First-principles data

When cubic BiLi₃ in Fm3̄m is calculated with PBEsol+D3(BJ), the calculated bandgap is 0.4 eV. In experiments on BiLi3 (Fm-3m), the band gap is 0.7 eV (thermal gap).
We ran DFT (r2SCAN) on As₄Au₂Ba₃Zn₂ in P3̄m1 (+3% uniaxial strain along [1-100], other dimensions held) and found that its calculated bandgap is 0.0 eV.
When NaBeAs in P4/nmm is calculated with hybrid DFT (HSE06), the calculated bandgap is 2.0 eV.
We ran hybrid DFT (HSE06) on NZn₄ in Pm3̄m and found that its calculated bandgap is 0.0 eV.
We ran ωB97X on Ga₅InP₆ in P31m (on the lattice of InGa5As6) and found that its calculated bandgap is 5.9 eV.
We ran r2SCAN+D3(BJ) on Na2ZnSnSe2S2 in C2 and found that its calculated bandgap is 1.5 eV.
When CoFeTe₂ in P3̄m1 is calculated with PBEsol+DMFT, the calculated bandgap is 0.0 eV.
When Ag₂In₂TiZr in P4̄m2 is calculated with GW (G0W0@r2SCAN) (remark: doubtful: the gap is so narrow that the bands may be crossed or inverted), the calculated bandgap is 0.1 eV.
When O₄Sr₂Ti in Pbam (on the lattice of Sr2HfO4) is calculated with GW (G0W0@PBEsol), the calculated bandgap is 4.4 eV. In the lab, unstrained O4Sr2Ti (I4/mmm) shows a band gap of 3.52 eV (powder, 295 K, diffuse reflectance).
When GaInSSe in R3m (on the lattice of ScInSSe) is calculated with WC, the calculated bandgap is 0.0 eV.
We ran hybrid DFT (HSE06) on CsF₆HgY in P312 (+2% uniaxial strain along [0001], other dimensions held) and found that its calculated bandgap is 5.4 eV.
When AlMo₂ in Cmcm is calculated with SCAN+rVV10, the calculated bandgap is 0.0 eV.